With r²SCAN, we obtain for Y$_2$ZrIr$_3$ in No. 123 ((001) plane strained biaxially by -1%) a lattice parameter a of 3.250 Å, a lattice parameter c of 10.84 Å, a D$_{calc}$ of 12.27 g/cm^3, an avg. NN distance r$_{NN}$ of 2.864 Å, a minimum distance from Zr to its nearest neighbors of 2.798 Å and a maximum first-shell bond length around zirconium of 2.798 Å. Calculations on TiVN$_2$ in No. 166 ((0001) plane strained biaxially by -1.5%) with r²SCAN yield a lattice parameter a of 2.913 Å, a lattice parameter c of 29.13 Å, a D$_{calc}$ of 5.902 g/cm^3, an avg. NN distance r$_{NN}$ of 2.064 Å, a minimum distance from N to its nearest neighbors of 2.045 Å and a maximum first-shell bond length around nitrogen of 2.104 Å. With r²SCAN, we obtain for TiMnIrSn in No. 216 a lattice parameter a of 6.202 Å, a D$_{calc}$ of 11.52 g/cm^3 and an avg. NN distance r$_{NN}$ of 2.685 Å. With HSE06+D3, we obtain for C$_3$H$_9$ClSi in No. 11 (under an applied pressure of 4 GPa) a lattice parameter a of 5.723 Å, a length of lattice vector b of 7.008 Å, a lattice parameter c of 6.097 Å, a D$_{calc}$ of 1.476 g/cm^3, an avg. NN distance r$_{NN}$ of 1.212 Å and a minimum distance from H to its nearest neighbors of 1.085 Å. Experimentally, C3H9ClSi (P21/m) has a = 6.292, b = 7.735, c = 6.745 Å (single crystal, 157 K, single-crystal X-ray diffraction, on the paper's own axes). With r²SCAN, we obtain for Ti$_3$CoS$_6$ in No. 148 a lattice parameter a of 5.851 Å, a lattice parameter c of 16.70 Å, a D$_{calc}$ of 3.974 g/cm^3 and an avg. NN distance r$_{NN}$ of 2.354 Å. Calculations on TiNi$_6$As in No. 123 with r²SCAN yield a lattice parameter a of 3.560 Å, a lattice parameter c of 7.133 Å, a D$_{calc}$ of 8.724 g/cm^3 and an avg. NN distance r$_{NN}$ of 2.515 Å. Calculations on Te in Pm-3m with PBEsol yield a lattice parameter a of 3.150 Å, a D$_{calc}$ of 6.779 g/cm^3, an avg. NN distance r$_{NN}$ of 3.150 Å, a minimum distance from Te to its nearest neighbors of 3.150 Å and a maximum first-shell bond length around tellurium of 3.150 Å. Experiment gives Te (hexagonal, P3121) a density of 6237 kg/m³ (298 K). Calculations on InBi in P-6m2 (+1% uniaxial strain along [0001]) with r²SCAN yield a lattice parameter a of 3.394 Å, a D$_{calc}$ of 8.983 g/cm^3, an avg. NN distance r$_{NN}$ of 3.394 Å, a minimum distance from In to its nearest neighbors of 3.394 Å and a mean transverse strain ε$_{trans}$ of -0.066 %. Calculations on In5N3As2 in I4/mmm (at 6 GPa) with r²SCAN yield a lattice parameter a of 3.555 Å, a lattice parameter c of 26.20 Å, a D$_{calc}$ of 7.680 g/cm^3, an avg. NN distance r$_{NN}$ of 2.314 Å, a minimum distance from N to its nearest neighbors of 2.170 Å and a maximum first-shell bond length around nitrogen of 2.514 Å. Calculations on ordered CdSnP$_{0.5}$Sb$_{1.5}$ in No. 5 ((001) plane strained biaxially by +1.2%) with r²SCAN yield a lattice parameter a of 14.22 Å, a length of lattice vector b of 6.513 Å, a lattice parameter c of 6.313 Å, a D$_{calc}$ of 5.441 g/cm^3, an avg. NN distance r$_{NN}$ of 2.677 Å and a minimum distance from Sn to its nearest neighbors of 2.576 Å. With r²SCAN, we obtain for Ba$_6$Zn$_2$AgIn$_3$ in No. 71 (remark: doubtful: the k-mesh, or the interpolation on it, may be too coarse) a lattice parameter a of 5.932 Å, a length of lattice vector b of 8.330 Å and a lattice parameter c of 17.80 Å. With r²SCAN, we obtain for Hf$_3$NbCN$_2$ in No. 44 a lattice parameter a of 4.436 Å, a length of lattice vector b of 4.552 Å, a lattice parameter c of 9.103 Å, a D$_{calc}$ of 12.07 g/cm^3 and an avg. NN distance r$_{NN}$ of 2.201 Å.